Crystal	Symmetry	Method	Bulk modulus B [GPa]	observed
Zr₃BiTe	#129	r²SCAN+rVV10	46	-
CdZnTe2	I-42d	r2SCAN meta-GGA	45	-
Cu₂GaTe₃	#9	r2SCAN meta-GGA	57	-
Na₂CuFeO₄	#10	r²SCAN+U	126	-
CaAl₂As₂	#166	r2SCAN meta-GGA	64	-
HoCrTeO₆	#163	r²SCAN+U+rVV10	172	-
BaAgIn₄	#63	DFT (PBEsol)	47	-
TlCu2O2	Imma	r2SCAN meta-GGA	62	-
Li₄CoF₇	#1	r²SCAN+U	45	-
RaTa₈O₁₄	#55	r2SCAN meta-GGA	205	-
AlAsO₄	#152	r2SCAN meta-GGA	35	bulk modulus 36 GPa (low-quartz type, single crystal, single-crystal X-ray diffraction in diamond-anvil cell)
PaCo₁₂B₆	#166	r2SCAN meta-GGA	235	-
Cs₄PaO₅	#79	r2SCAN meta-GGA	23	-
Pr₂Ir₃Al₉	#63	r2SCAN meta-GGA	134	-
Y₂Ir₂Sn	#127	r²SCAN+rVV10	118	-
Mg₅CdS₆	#12	r2SCAN meta-GGA	80	-